TASK run on ZrO₂ (zirconia) (space group #29), -0.5% (010) biaxial strain finished: calculated smallest direct gap = 5.188 eV; vs lab value: unstrained ZrO2 (monoclinic, P21/c): smallest direct gap = 5.3 eV (electron energy loss spectroscopy)
HSE06 run on ordered CaHg₀.₅Zn₀.₅S₂ (space group #160) finished: calculated smallest direct gap = 1.938 eV
PBEsol run on Cd2HgZnSe4 (space group P-4m2) (remark: doubtful: the gap is so narrow that the bands may be crossed or inverted) finished: calculated smallest direct gap = 0.134 eV
r2SCAN+rVV10 run on AuLaSSrTe₂ (space group #63), (001) in-plane biaxial strain of +1.6%, no out-of-plane cell relaxation finished: calculated smallest direct gap = 1.071 eV
WC run on Br₅CsMgRb₂ (space group #71) finished: calculated smallest direct gap = 3.827 eV
DSH run on AgAl3Bi2Te2 (space group P-4m2) finished: calculated smallest direct gap = 0.768 eV
HSE06 run on ordered LiMg₀.₅Hg₀.₅As (space group #115) finished: calculated smallest direct gap = 0.793 eV
r2SCAN run on CaZrF₆ (calcium hexafluorozirconate) (space group #148), lattice parameters set to CaTiF₆ values finished: calculated smallest direct gap = 7.902 eV
PBE0-1/3 run on HgMg₅O₆ (space group #187) finished: calculated smallest direct gap = 2.427 eV
HSE06 run on CoFS (space group #156) finished: calculated smallest direct gap = 3.349 eV
GW (G0W0@HSE06) run on BCuS₂ (space group #4) finished: calculated smallest direct gap = 1.906 eV; vs lab value: BCuS2 (I-42d): optical gap = 3.61 eV (at an unstated temperature, by diffuse reflectance, on a powder)
LDA run on CdPb₃Se₂Te₂ (space group #160) finished: calculated smallest direct gap = 0.939 eV